DFT results

When cubic intermetallic ZrTaRu2 [Fm-3m, #225] is calculated with AM05, the density of states within about 0.2 eV of the Fermi level is 0.861 states/eV per atom and the mean Fermi velocity is 3.980 10⁵ m/s.
When monoclinic calcium silver gallium telluride (CaAgGaTe3) [Cm, #8] is calculated with DFT (r2SCAN), the mean electron effective mass is 0.18 m_e.
When tetragonal lanthanum titanium indium nitride (La5TiIn2N2) [I4/mmm, #139] is calculated with hybrid DFT (HSE06), the elastic constant C44 is 55.76 GPa, the Poisson's ratio (Hill average) is 0.239, the longitudinal speed of sound in a polycrystal is 4.553 km/s, the transverse speed of sound in a polycrystal is 2.666 km/s and the elastic Debye temperature is 301.9 K.
When cubic cobalt nitride (Co8N) [Fm-3m, #225] (shear strain of +4.5% between the [001] and [110] directions) is calculated with DFT (r2SCAN), the net magnetic moment is 1.5 μB/atom.
When tetragonal intermetallic Ba2LaAu [P4/mmm, #123] is calculated with hybrid DFT (HSE06) (remark: without LO-TO splitting), the highest zone-center phonon frequency is 86 cm-1.
When HgBiOTe [Cmme] (at 1.5 GPa) is calculated with mTASK, the density of states within about 0.2 eV of the Fermi level is 0.568 states/eV per atom.
We ran DFT (r2SCAN) on monoclinic barium strontium bismuth sulfide (BaSrBi2S5) [Cm, #8] (shear strain of +2.4% between the [100] and [010] directions) and found that its lowest optical phonon at the zone centre (negative if imaginary) is 49.94 cm⁻¹, its mean electronic relative permittivity is 8.323 and its long-wavelength refractive index (mean over directions) is 2.885.
When cubic Ba2ScAsO6 [Fm-3m, #225] is calculated with SOGGA, the mean electron effective mass is 0.57 m_e.
We ran DFT (LDA) on orthorhombic Sn2GeSi [Fmm2, #42] (remark: doubtful: it includes the strain energy of another functional's geometry) and found that its formation energy is 0.2 eV/atom.
When Mo4Ir3Pt [Fmm2] is calculated with DFT (r2SCAN), the formation energy is -0.4 eV/atom.
We ran PET-MAD-S 1.6 (machine-learned potential) on tetragonal ScZrSi2Bi2 [P4mm, #99] and found that its bulk modulus is 80 GPa.
When MgSbS2Cl [C2/m] is calculated with DFT (PBEsol), the volume is 22 Å³/atom.
When Zr3Al (Pm-3m) is measured, the volume is 21.18 Å³/atom (diffraction). We ran DFT (LDA) on Zr3Al [P63/mmc] and found that its volume is 20 Å³/atom.
We ran HSE06+D3(BJ) on monoclinic WMo2S5Te [Cm, #8] and found that its formation energy is -0.9 eV/atom.
When cubic intermetallic MgZnSn [F-43m, #216] is calculated with PET-OMat-S (machine-learned potential), the shear modulus (Hill average) is 13.85 GPa, the Young's modulus (Hill average) is 37.37 GPa, the elastic constant C11 is 51.78 GPa, the elastic constant C12 is 35.84 GPa, the elastic constant C44 is 20.06 GPa and the Poisson's ratio (Hill average) is 0.349.
When Zr2AgAl2 [P4/mbm] is calculated with AM05 (remark: doubtful: it includes the strain energy of another functional's geometry), the formation energy is -0.4 eV/atom.
We ran DFT (r2SCAN) on cubic intermetallic HgPt3Al8 [Pm-3m, #221] and found that its formation energy is -0.7 eV/atom.
When rhombohedral sodium strontium tin bromide (Na2SrSnBr6) [R3, #146] is calculated with hybrid DFT (HSE06), the computed band gap is 4.2 eV.
When Sc2AuGa3 [P3m1] is calculated with PET-OMat-S (machine-learned potential) (remark: without LO-TO splitting), the highest zone-center phonon frequency is 240 cm-1.
When orthorhombic intermetallic OsPd5 [Cmmm, #65] is calculated with hybrid DFT (HSE06), the formation energy is 0.2 eV/atom.
When Nb4Pt [C2/m] is calculated with DFT (r2SCAN), the lattice constant a is 13.41 Å, the lattice constant b is 4.655 Å, the lattice constant c is 2.780 Å, the density is 10.92 g/cm³, the mean distance to the nearest neighbour is 2.748 Å and the β of the conventional cell is 96.83 °.
When orthorhombic Rb2TeS2 [Cmc2_1, #36] is calculated with TASK, the mean electron effective mass is 0.57 m_e.
We ran MACE-MPA-0 (machine-learned potential) on trigonal potassium silver iridium chloride (K2AgIrCl6) [P-3m1, #164] (uniaxial strain ∥ [1-100]: +0.5%) and found that its volume is 29 Å³/atom.
We ran WC on tetragonal intermetallic WPt2Cu [P4/mmm, #123] (biaxially strained by +0.75% in the (100) plane) and found that its density of states within about 0.2 eV of the Fermi level is 0.473 states/eV per atom and its mean Fermi velocity is 5.427 10⁵ m/s.
When SrMgSe4 [I222] is calculated with mTASK, the mean electron effective mass is 0.55 m_e.
When rhombohedral hafnium tungsten nitride (HfW2N3) [R32, #155] is calculated with DFT (r2SCAN), the density is 15.31 g/cm³, the mean distance to the nearest neighbour is 2.205 Å, the lattice constant a is 5.066 Å, the lattice constant c is 17.22 Å and the mean distance from the Hf site to its 6 nearest neighbours is 2.236 Å.
When orthorhombic intermetallic Sr2Cu2Zn [Immm, #71] is calculated with DFT (r2SCAN), the lattice constant a is 4.242 Å, the lattice constant b is 6.116 Å, the lattice constant c is 9.543 Å, the density is 4.932 g/cm³ and the mean distance to the nearest neighbour is 2.775 Å.
When monoclinic magnesium vanadium iodide (MgV2I6) [C2/m, #12] is calculated with rVV10, the formation energy is -1.0 eV/atom.
When Li2CdSiSe4 [I-4] (-1.6% uniaxial strain along [100]) is calculated with DFT (PBEsol), the energy relative to the unstrained cell is 0.508 meV/atom and the uniaxial stress, positive in tension is -0.420 GPa.
When tetragonal intermetallic NbCuIn2 [P4/mmm, #123] is calculated with DFT (PBEsol), the density of states within about 0.2 eV of the Fermi level is 0.273 states/eV per atom, the mean Fermi velocity is 5.872 10⁵ m/s, the shear modulus (Hill average) is 66.87 GPa, the Young's modulus (Hill average) is 170.7 GPa, the elastic constant C11 is 201.1 GPa and the elastic constant C12 is 80.28 GPa.
We ran hybrid DFT (HSE06) on monoclinic AgBTe2 [C2/m, #12] and found that its density of states within about 0.2 eV of the Fermi level is 0.248 states/eV per atom.
We ran PET-OMat-S (machine-learned potential) on rhombohedral scandium calcium bismuth oxide (ScCa2BiO6) [R3, #146] and found that its volume is 14 Å³/atom.